{"compound": "RhFe₄Mn₅", "space_group": "P4/mmm", "method": "PBEsol", "net magnetic moment [μB/atom]": 1.60}
{"compound": "FeAg3F7", "space_group": "Cmmm", "system": "+5.4% shear strain between [100] and [001]", "method": "SCAN+rVV10", "net magnetic moment [μB/atom]": 0.36}
{"compound": "Ta2VO6", "space_group": "P42/mnm", "system": "+3% biaxial strain in the (001) plane, other dimensions held", "method": "LDA", "remark": "not the ground state", "net magnetic moment [μB/atom]": 0.33}
{"compound": "Ga₂ZnEu", "space_group": "Cmcm", "method": "mBEEF", "net magnetic moment [μB/atom]": 1.80}
{"compound": "BaVO3", "space_group": "Pm-3m", "system": "-1.5% uniaxial strain along [111]", "method": "LAK", "remark": "doubtful", "net magnetic moment [μB/atom]": 0.20}
{"compound": "MnBiO₃", "space_group": "R3", "method": "HSE06", "remark": "not the ground state", "net magnetic moment [μB/atom]": 0.20, "measured": "MnBiO3 (C2/c): net moment 0.78 μB/atom (at 5 K)"}
{"compound": "monoclinic Cr₅Te₈", "space_group": "C2/m", "method": "AM05", "net magnetic moment [μB/atom]": 1.10, "measured": "CrTe1.6 (alloy, C2/m): saturation moment per atom 0.9231 μB (saturation magnetization)"}
{"compound": "CrCuBaAs₂", "space_group": "I-4m2", "system": "up-up-down spin configuration", "method": "HSE06", "net magnetic moment [μB/atom]": 0.19}
{"compound": "Ni5Cu7", "space_group": "Cmmm", "method": "PBEsol", "net magnetic moment [μB/atom]": 0.09}
{"compound": "BaLaMn2S5", "space_group": "P4/mmm", "system": "-1.5% biaxial strain in the (001) plane", "method": "r²SCAN", "net magnetic moment [μB/atom]": 0.99}
{"compound": "FeTa₅", "space_group": "Cmmm", "system": "ferromagnetic", "method": "PBEsol", "net magnetic moment [μB/atom]": 0.02}
{"compound": "Ga₄Ni₄Ru₃FeMn₄", "space_group": "P-43m", "system": "+1.5% strain applied along the [111] axis", "method": "PBEsol", "net magnetic moment [μB/atom]": 1.00}